We ran revPBE on Pb$_{6}$Se$_{5}$Te [No. 156] and found that its hole mass (harmonic mean over directions) is 0.335 m_e.

We ran PBEsol on dipotassium tungstate (K$_{2}$WO$_{4}$) [No. 12] (under 12 GPa) (remark: doubtful) and found that its hole mass (harmonic mean over directions) is 3.617 m_e.

We ran r2SCAN on Hf$_{2}$ZrSnO$_{8}$ [No. 1] (+2.4% uniaxial deformation along [001], cell otherwise fixed) (remark: doubtful) and found that its hole mass (harmonic mean over directions) is 1.949 m_e.

We ran r2SCAN+rVV10 on InGa3Se4 [P3m1] (+1% biaxial strain in the (0001) plane) and found that its hole mass (harmonic mean over directions) is 0.255 m_e, its energy relative to the unstrained cell is 1.797 meV/atom and its mean in-plane stress, positive in tension is 1.093 GPa.

When ordered InSe$_{0.5}$S$_{0.5}$ [No. 164] is calculated with PBE+D4, the hole mass (harmonic mean over directions) is 0.165 m_e.

When MgZn2O3 [C2/m] (-0.75% biaxial strain in the (001) plane) is calculated with PBEsol (remark: doubtful), the hole mass (harmonic mean over directions) is 0.928 m_e.

When Al3GaB2N6 [P1] is calculated with PBEsol, the hole mass (harmonic mean over directions) is 0.654 m_e.

When GeO [Cmc21] (at 1 GPa) is calculated with rev-vdW-DF2, the hole mass (harmonic mean over directions) is 1.180 m_e.

When titania(B) (uniaxial strain ∥ [010]: -2%) is calculated with r2SCAN (remark: doubtful), the hole mass (harmonic mean over directions) is 3.894 m_e. In the lab, unstrained TiO2 (anatase, I41/amd) shows a hole mass of 0.8 m_e.

When SnGe$_{4}$SiN$_{8}$ [No. 12] (ε$_{biax}$ = +2.4% in the (010) plane, all other strains zero) is calculated with PBE, the hole mass (harmonic mean over directions) is 0.789 m_e, the energy relative to the unstrained cell is 17.62 meV/atom and the mean in-plane stress, positive in tension is 11.17 GPa.

We ran r2SCAN on Ag2GeS3 [Cmc21] and found that its hole mass (harmonic mean over directions) is 0.954 m_e.

We ran r2SCAN on 14H-silicon carbide (+1% (10$\bar{1}$0) biaxial strain) and found that its hole mass (harmonic mean over directions) is 0.645 m_e, its energy relative to the unstrained cell is 3.588 meV/atom and its mean in-plane stress, positive in tension is 5.575 GPa. Experimentally, unstrained SiC (α, P63mc) has a hole mass of 1 m_e (weighted average).

We ran PBE+D3 on SrLaGaO4 [I4mm] (+1.5% biaxial strain in the (110) plane) (remark: doubtful) and found that its hole mass (harmonic mean over directions) is 1.277 m_e.

When Cd$_{3}$ZnS$_{2}$Se$_{2}$ [No. 35] is calculated with PBEsol, the hole mass (harmonic mean over directions) is 0.231 m_e.

When a sheet of W$_{2}$MoTe$_{2}$SSe$_{3}$ (+0.75% equibiaxial in-plane strain) is calculated with PBE, the hole mass (harmonic mean over directions) is 0.506 m_e, the energy relative to the unstrained cell is 1.353 meV/atom and the mean in-plane stress, positive in tension is 0.947 N/m.

We ran PBE on Sc$_{3}$AlO$_{6}$ [No. 8] and found that its hole mass (harmonic mean over directions) is 2.362 m_e.

We ran r2SCAN on CsInNb$_{2}$O$_{7}$ [No. 123] (remark: doubtful) and found that its hole mass (harmonic mean over directions) is 2.432 m_e.

When Ga$_{2}$AlAs$_{3}$ [No. 186] is calculated with PBE+D3(BJ), the hole mass (harmonic mean over directions) is 0.126 m_e.

We ran PBE on Pb2P2S7 [C2] (-1% uniaxial strain along [001]) (remark: doubtful: it relaxed to a cell whose proportions differ from the given one's by over 8%) and found that its hole mass (harmonic mean over directions) is 1.038 m_e, its energy relative to the unstrained cell is 0.155 meV/atom and its uniaxial stress, positive in tension is -0.206 GPa.

We ran WC on Ge$_{2}$CO$_{6}$ [No. 5] (+4.5% shear, axes [010] and [100]) and found that its hole mass (harmonic mean over directions) is 3.663 m_e.

We ran r2SCAN on Al$_{6}$MoO$_{12}$ [No. 148] (+1.12% shear, axes [11$\bar{2}$0] and [1$\bar{1}$00]) (remark: doubtful) and found that its hole mass (harmonic mean over directions) is 1.018 m_e.

When ZrGeSi2O8 [P2/m] (+1% biaxial strain in the (100) plane) is calculated with r2SCAN, the hole mass (harmonic mean over directions) is 1.679 m_e.

When Pb2ZrTiO6 [Pmm2] (+4.5% biaxial strain in the (001) plane, other dimensions held) is calculated with PBEsol (remark: doubtful: the cells may differ in a second way, such as a distortion that only some of them made, so their differences needn't come from the stated change), the hole mass (harmonic mean over directions) is 0.639 m_e and the energy relative to the unstrained cell is 42.79 meV/atom.

When Mg$_{2}$CdZn$_{3}$O$_{6}$ [No. 156] (+2.4% (11$\bar{2}$0) biaxial strain) is calculated with PBE+U, the hole mass (harmonic mean over directions) is 1.205 m_e.

We ran PBE on ordered Mg$_{0.2}$Zn$_{0.8}$S [No. 160] and found that its hole mass (harmonic mean over directions) is 0.449 m_e.

When KHfAsCl$_{2}$ [No. 187] is calculated with r2SCAN, the hole mass (harmonic mean over directions) is 1.981 m_e.

We ran PBE on ordered PbS$_{0.6}$Se$_{0.4}$ [No. 44] (remark: doubtful) and found that its hole mass (harmonic mean over directions) is 0.162 m_e.

We ran r2SCAN+D3(BJ) on 4H-gallium(II) selenide (uniaxial strain ∥ [11$\bar{2}$0]: -0.5%) and found that its hole mass (harmonic mean over directions) is 0.313 m_e, its energy relative to the unstrained cell is 0.218 meV/atom and its uniaxial stress, positive in tension is -0.494 GPa. Experimentally, GaSe (P63mc) has a hole mass of 2.16 m_e (film, 1 layer, in the basal plane, room-temperature ARPES).

We ran PBEsol on LaYAl$_{2}$O$_{6}$ [No. 6] (remark: doubtful) and found that its hole mass (harmonic mean over directions) is 1.808 m_e.

We ran PBEsol on ordered Ga$_{0.5}$Al$_{0.5}$Sb [No. 216] (remark: doubtful: the gap is so narrow that the bands may be inverted) and found that its hole mass (harmonic mean over directions) is 0.065 m_e.

When ScPb$_{2}$NbO$_{6}$ [No. 123] is calculated with mBJ (remark: doubtful), the hole mass (harmonic mean over directions) is 0.600 m_e.

We ran PBEsol on WGe$_{3}$O$_{8}$ [No. 5] (remark: doubtful) and found that its hole mass (harmonic mean over directions) is 7.447 m_e.